| Formula | Symmetry | System | experimental value | Method | Remark | Result |
|---|---|---|---|---|---|---|
| CdCoO3 | P4/mmm | P4/mbm before relaxation | - | LAK | doubtful: it includes the strain energy of another functional's geometry | energy of formation -1.02 eV per atom |
| InGaCl2Br2 | C2/m | +1% biaxial strain in the (100) plane | - | rev-vdW-DF2 | - | energy relative to the unstrained cell 0.725 meV/atom; mean in-plane stress, positive in tension 0.516 GPa |
| InAl2P3 | R3 | at the lattice parameters of InGa2P3 | - | PBE | - | computed band gap 1.70 eV |
| TaWSe2Te2 | P-6m2 | - | - | rev-vdW-DF2 | - | density 9.104 g/cm³; mean distance to the nearest neighbour 2.673 Å; lattice constant a 3.487 Å; lattice constant c 13.48 Å; mean distance from the Ta site to its 6 nearest neighbours 2.615 Å |
| SiMo4Ge7 | Pm | - | - | PET-OMAD-S (machine-learned potential) | - | bulk modulus 171 GPa |
| CaPbZr2O6 | P4/mmm | - | - | HSE06@PBE | - | computed band gap 4.24 eV |
| body-centered cubic Nb | - | - | volume 17.98 Å³/atom (diffraction) | PBE | - | volume 18.1 Å³ per atom |
| WMoAl10 | P312 | under uniaxial strain of -1% in the [1-100] direction | - | PBE | - | density of states within about 0.4 eV of the Fermi level 0.193 states/eV per atom; energy relative to the unstrained cell 1.065 meV/atom; uniaxial stress, positive in tension -2.178 GPa |
| WTi3CN3 | P3m1 | under uniaxial strain of +1.5% in the [11-20] direction | - | PW91 | - | density of states within about 0.2 eV of the Fermi level 0.681 states/eV per atom |
| MgGaAlSe4 | I-4 | - | - | GW (G0W0 from PBE) | - | computed smallest direct gap 3.608 eV |
| Ge4SSe2Te | Pm | - | - | r2SCAN+rVV10 | - | lattice constant a 4.569 Å; lattice constant b 3.849 Å; lattice constant c 11.05 Å; density 5.195 g/cm³; mean distance to the nearest neighbour 2.526 Å; β of the conventional cell 90.43 ° |
| Li2ZrTeO6 | R3 | +1.6% biaxial strain in the (0001) plane | - | r2SCAN+D3(BJ)-ATM+SOC | - | energy relative to the unstrained cell 3.837 meV/atom; mean in-plane stress, positive in tension 3.531 GPa |
| CoCuAl5 | Cm | +1% (010) biaxial strain | - | PBE | - | volume 14.5 Å³ per atom |
| PtPdSnSi | Pmc2_1 | - | - | PBEsol | - | density of states within about 0.2 eV of the Fermi level 0.249 states/eV per atom |
| Li2MgPb | P63/mmc | - | - | PW91 | - | elastic constant C44 13.54 GPa; Poisson's ratio (Hill average) 0.201; longitudinal speed of sound in a polycrystal 3.526 km/s; transverse speed of sound in a polycrystal 2.157 km/s; elastic Debye temperature 247.8 K |
| Sc3Ga2N5 | C2/m | -0.75% (100) biaxial strain | - | PBEsol | - | longest distance from Sc to its first shell of neighbours 2.257 Å; strain normal to the (100) plane 0.477 % |